## PbGe2SnTe5 (P3m1), P3m1 ordering, 10% unlike pairs
PET-MAD-S 1.6 (machine-learned potential) results
remark: doubtful: it includes the strain energy of another functional's geometry
E − E(P3m1 order, 20% unlike pairs): 9.593 meV atom⁻¹

## LaYO3 (P3m1), +2.4% biaxial strain in the (0001) plane, other dimensions held
PBE results
strain energy: 16.59 meV atom⁻¹
mean biaxial stress (tension positive): 7.141 GPa

## Cd5SeTe4 (I-4), +4.5% uniaxial strain along [110], other dimensions held
bond-order (force field) results
strain energy: 12.27 meV atom⁻¹
stress along the uniaxial loading direction (positive for tension): 2.602 GPa

## wurtzite HgTe (P63mc), started as Cmc21
PBE+D3 results
volume: 35 Å³ per atom
observed: HgTe (F-43m): volume 34.01 Å³/atom (diffraction)

## CuGaSeTe (Cc), (100) plane strained biaxially by +2%
PBEsol results
remark: doubtful: the gap is so narrow that the bands may be crossed or inverted
calculated band gap: 0.1 eV
observed: CuGaSeTe (I-42d): band gap 1.4 eV (film, optical transmittance and reflectance)

## HfW3Ge2Si6 (Cm)
WC results
electronic density of states near the Fermi level (within about 0.4 eV): 0.250 states/eV per atom

## MgCdHF3 (Cmcm)
PBEsol results
largest H–ligand distance in the first coordination shell: 1.780 angstrom

## CoPdCuIn (F-43m)
PET-OMat-S (machine-learned potential) results
formation enthalpy: 0.0 eV per atom

## MoSi3C4 (P3m1), under +3% shear between [11-20] and [1-100]
MACE-MPA-0 (machine-learned potential) results
strain energy: 3.800 meV atom⁻¹
τ: 3.682 GPa

## GaBS2 (P-6m2), (0001) plane strained biaxially by +2.4%
HSE06@PBE results
calculated band gap: 2.3 eV

## BiVSe4 (P-6m2)
r2SCAN results
electronic density of states near the Fermi level (within about 0.2 eV): 0.450 states/eV per atom
near-E_F spin polarization: 22.85 %
largest single-site spin moment (m_max): 1.270 μ_B

## HfSeTe (P3m1)
rev-vdW-DF2 results
volume: 28 Å³ per atom